Calculated properties

## Y2O3 in P-3m1, #164, lattice fixed to that of La2O3
HSE06@PBE results
calculated VBM–CBM gap: 5.1 eV
measured: unstrained Y2O3 (bixbyite, Ia-3): band gap = 5.5 eV